PW91 gives Pb2ZrTiO6 (PZT 50/50) (space group Amm2) a calculated direct gap Eg,dir of 2.247 eV.

PBE+D3(BJ) gives alpha-quartz silica (space group P3_221) a calculated direct gap Eg,dir of 6.194 eV. Measurements on SiO2 (P42/mnm) find an optical gap of 8.75 eV (single crystal, 290 K, optical absorption threshold).

HSE06@PBE predicts that HfO2 (hafnium oxide) (space group P6_422) (pressure: 4 GPa) has a calculated direct gap Eg,dir of 6.304 eV. In the lab, HfO2 (monoclinic, P21/c) at ambient pressure shows a smallest direct gap of 5.61 eV (powder, 300 K, diffuse reflectance).

HSE03 gives GeSi3 (space group R3m) a calculated direct gap Eg,dir of 1.649 eV.

HSE06@PBE predicts that SnGe2Si3N8 (space group C2/m) (+1.2% uniaxial strain parallel to [100]) has a calculated direct gap Eg,dir of 2.372 eV.

DFT (LDA) gives ordered Mg0.25Zn0.75O (space group Cm) a calculated direct gap Eg,dir of 1.277 eV. Measurements on Mg0.25Zn0.75O (alloy, P63mc) find a band gap of 3.83 eV (film, optical absorption).

r2SCAN+D3(BJ) gives orthorhombic SiSe2 (space group Ibam) a calculated direct gap Eg,dir of 2.245 eV.

WC predicts that Sc2Ga3BN6 (space group Cm) has a calculated direct gap Eg,dir of 2.113 eV.

WC gives HfPdS4 (space group P2/m) (remark: doubtful: the gap is so narrow that the bands may be crossed or inverted) a calculated direct gap Eg,dir of 0.431 eV.

HSE06@PBE gives Sr2AlTaO6 (strontium aluminum tantalate) (space group P4/mmm) a calculated direct gap Eg,dir of 3.547 eV.

HSE06@PBE gives ZnSO4 (zinc sulfate) (space group I-4) a calculated direct gap Eg,dir of 6.860 eV.

HSE06@PBE predicts that sphalerite (zinc sulfide) (-2.4% biaxial strain parallel to (001)) has a calculated direct gap Eg,dir of 3.176 eV. As measured, unstrained ZnS (sphalerite, F-43m) has a band gap of 3.54 eV (298 K).